VIr3 (space group Pm-3m) by MACE-MPA-0 (machine-learned potential) → volume 14.2 Å³/atom [expt.: volume 13.83 Å³/atom (diffraction)]
Fe$_2$GaGe (space group Fm$\bar{3}$m) by revTPSS → volume 11.5 Å³/atom